Simulation summary

AsBe₂Ge₂P₃ in C2, #5
functional: DFT-HSE06
lattice thermal conductivity in its best direction at 300 K by the Boltzmann equation in HSE06: 59.07 W/(m K)

chalcopyrite CuGaTe₂, temperature: 300
functional: DFT-HSE06
lattice thermal conductivity in its best direction at 300 K by the Boltzmann equation in HSE06: 10.26 W/(m K)
mean lattice thermal conductivity with one isotope of each element at 300 K by the Boltzmann equation in HSE06: 10.11 W/(m K)
share of the heat-carrying phonons' scattering that is by four-phonon collisions at 300 K by the Boltzmann equation in HSE06: 15.0 %
free path beyond which half of the heat is carried at 300 K by the Boltzmann equation in HSE06: 158.1 nm
lattice thermal conductivity along a at 300 K by the Boltzmann equation in HSE06: 9.77 W/(m K)
lattice thermal conductivity along b at 300 K by the Boltzmann equation in HSE06: 9.77 W/(m K)
experiment: thermal conductivity 8 W/(m K) (polycrystal, 295 K, laser flash with Dulong-Petit heat capacity)

BeCuGaSe₃ in Cm, #8
functional: DFT-HSE06
lattice thermal conductivity in its best direction at 300 K by the Boltzmann equation in HSE06: 10.94 W/(m K)

zircon-type HfO₄Si
functional: DFT-HSE06
lattice thermal conductivity in its best direction at 300 K by the Boltzmann equation in HSE06: 22.21 W/(m K)

CaGe₄O₉ in C2, #5
functional: DFT-HSE06
lattice thermal conductivity in its best direction at 300 K by the Boltzmann equation in HSE06: 7.77 W/(m K)
rise in the lattice thermal conductivity in HSE06 at 300 K with one isotope of each element: 0.97 %

Ca₃NSb in Pm3̄m, #221
functional: DFT-HSE06
lattice thermal conductivity in its best direction at 300 K by the Boltzmann equation in HSE06: 6.85 W/(m K)
share of the lattice thermal conductivity in HSE06 at 300 K that is left in grains of 50 nm: 64.9 %

Bi₄CaO₉ in P2/c, #13
functional: DFT-HSE06
lattice thermal conductivity in its best direction at 300 K by the Boltzmann equation in HSE06: 1.79 W/(m K)

Na₂O₂Zn in P2₁/c, #14
functional: DFT-HSE06
lattice thermal conductivity in its best direction at 300 K by the Boltzmann equation in HSE06: 3.26 W/(m K)

CaSnO3 in Pnma
functional: DFT-HSE06
lattice thermal conductivity in its best direction at 300 K by the Boltzmann equation in HSE06: 6.92 W/(m K)

O₃W in P2₁/c, #14, temperature: 300
functional: DFT-HSE06
lattice thermal conductivity in its best direction at 300 K by the Boltzmann equation in HSE06: 10.23 W/(m K)
mean lattice thermal conductivity with one isotope of each element at 300 K by the Boltzmann equation in HSE06: 7.88 W/(m K)
share of the heat-carrying phonons' scattering that is by four-phonon collisions at 300 K by the Boltzmann equation in HSE06: 8.7 %
free path beyond which half of the heat is carried at 300 K by the Boltzmann equation in HSE06: 8.8 nm
lattice thermal conductivity along a at 300 K by the Boltzmann equation in HSE06: 10.23 W/(m K)
lattice thermal conductivity along b at 300 K by the Boltzmann equation in HSE06: 8.22 W/(m K)

Cd2B2O5 in P-1, temperature: 300
functional: DFT-HSE06
lattice thermal conductivity in its best direction at 300 K by the Boltzmann equation in HSE06: 2.93 W/(m K)
mean lattice thermal conductivity with one isotope of each element at 300 K by the Boltzmann equation in HSE06: 2.41 W/(m K)
share of the heat-carrying phonons' scattering that is by four-phonon collisions at 300 K by the Boltzmann equation in HSE06: 17.6 %
free path beyond which half of the heat is carried at 300 K by the Boltzmann equation in HSE06: 19.6 nm
lattice thermal conductivity along a at 300 K by the Boltzmann equation in HSE06: 2.69 W/(m K)
lattice thermal conductivity along b at 300 K by the Boltzmann equation in HSE06: 2.17 W/(m K)

Cu₂GeS₂Se in Imm2, #44
functional: DFT-HSE06
lattice thermal conductivity in its best direction at 300 K by the Boltzmann equation in HSE06: 4.20 W/(m K)

AsOYZn in P4/nmm, #129
functional: DFT-HSE06
lattice thermal conductivity in its best direction at 300 K by the Boltzmann equation in HSE06: 6.55 W/(m K)
rise in the lattice thermal conductivity in HSE06 at 300 K with one isotope of each element: 0.5 %

8H-SZn
functional: DFT-HSE06
lattice thermal conductivity in its best direction at 300 K by the Boltzmann equation in HSE06: 31.45 W/(m K)

tri-alpha-PbO2-type O₆Ta₂Zn
functional: DFT-HSE06
lattice thermal conductivity in its best direction at 300 K by the Boltzmann equation in HSE06: 3.91 W/(m K)

MgO₄Zn₃ in Cm, #8
functional: DFT-HSE06
lattice thermal conductivity in its best direction at 300 K by the Boltzmann equation in HSE06: 36.54 W/(m K)